DFT (r2SCAN) gives B4 Ti1 V2 (space group #71) a crystal density of 5.22 g/cm3, an E_hull (compound itself excluded from the hull) of 22 meV atom⁻¹, an E_coh per atom of 6.52 eV per atom and a DOS at the Fermi level of 0.17 per eV per atom. Boltzmann equation in PET-MAD, on a structure that the potential relaxed and DFT didn't gives Ag1 Cd1 Na1 Se4 Sn1 (space group #82) (temperature: 300) an average phonon thermal conductivity at 300 K from Boltzmann transport with an ML potential of 0.48 W/mK, a lattice contribution to the thermal conductivity at 300 K, maximum over all directions (Boltzmann transport, machine-learnt potential) of 0.49 W/mK, a lattice thermal conductivity along the least conductive direction at 300 K (BTE, machine-learned potential) of 0.47 W/mK, an anisotropy factor κ_lat(max)/κ_lat(min) at T = 300 K from the BTE with MLIP force constants of 1.06, a mean phonon thermal conductivity κph at 300 K for isotopically pure material (Boltzmann transport, machine-learned force field) of 0.48 W/mK and a MLIP-predicted mean relative line width of the phonon modes at 300 K from the Peierls-Boltzmann equation of 6.37 %. r2SCAN+rVV10 predicts that the (211) face of Bi3 Sr4 Te1 (space group #229) has a surface energy of 0.4 J m⁻². DFT (r2SCAN) gives Al2 Mg1 O9 Ta2 (space group #9) a calculated energy gap of 3.7 eV. r2SCAN+rVV10 predicts that the (111) face of Cs1 Ge1 H3 (space group #11) has a surface energy of 0.2 J m⁻². hybrid DFT (HSE06) predicts that GeSi15C16 (space group I-43m) has an atomic volume of 10 Å³/atom. r2SCAN+rVV10 gives Bi8 Cu3 Li1 Te2 (space group #156) a net spin moment of 0.0 μ_B/atom. DFT (r2SCAN) predicts that O3 Te1 Zn1 (space group #62) has an atomic volume of 12 Å³/atom. As measured, O3 Te1 Zn1 (Pbca) has a volume of 14.46 Å³/atom (diffraction). hybrid DFT (HSE06) predicts that Cd1 Ge1 Mg1 O4 (space group #91) has an atomic volume of 11 Å³/atom. hybrid DFT (HSE06) gives BaSnTeO6 (space group P312) a κ_lat (a axis, 300 K, HSE06 BTE) of 8.31 W/mK, a lattice contribution to the thermal conductivity along b at 300 K (Boltzmann transport, HSE06 hybrid functional) of 8.31 W/mK, a component of the lattice thermal conductivity tensor along c at 300 K (DFT-HSE06, BTE) of 3.85 W/mK, a cutoff MFP giving half of the total lattice thermal conductivity at 300 K by the BTE with the HSE06 hybrid functional of 30.6 nm, a direction-averaged LTC in the isotopically pure limit at 300 K (phonon BTE at the HSE06 level) of 6.93 W/mK and a relative contribution of four-phonon processes to the scattering of heat-carrying modes at 300 K, from the Boltzmann transport equation with HSE06 of 8.4 %. G₀W₀@r2SCAN (with r2SCAN's spin-orbit coupling added) gives TiSnO4 (space group Cmmm) a minimum vertical band gap from one-shot GW with spin-orbit coupling of 3.66 eV and a smallest vertical gap minus band gap by single-shot GW including spin-orbit effects of 0.00 eV. DFT (r2SCAN) gives Ir1 O4 Sr2 (space group #64) a shear modulus G of 57 GPa and an elastic modulus of 151 GPa. DFT (r2SCAN) gives the (001) face of Bi1 In3 Pb2 S8 (space group #12) a surface energy of 0.2 J m⁻². DFT (r2SCAN) gives In1 O4 W1 (space group #62) a ΔHf of -2.0 eV per atom. r2SCAN+U predicts that Nb2 O6 V2 Zr1 (space group #63) has a ΔHf of -2.5 eV per atom. hybrid DFT (HSE06) predicts that C36 Si36 Zn1 (space group #164) has a ΔHf of -0.2 eV per atom.